Experimentally, Al2ZnS4 (Fd-3m) has a volume of 17.88 Å³/atom (diffraction). Within DFT (PBEsol), tetragonal Al₂ZnS₄ [#82] is found to have a volume per atom of 20 Å³ per atom. Within r2SCAN meta-GGA, tetragonal Bi₅Hg₂Li₃Na₂ [#107] is found to have a volume per atom of 26 Å³ per atom. Within r2SCAN meta-GGA, rhombohedral TaThN₃ [#161] is found to have a volume per atom of 13 Å³ per atom. As measured, Sr2Sb (I4/mmm) has a volume of 36.29 Å³/atom (diffraction). Sr2Sb [I4/mmm] was studied in r2SCAN+rVV10, where its volume per atom equals 37 Å³ per atom.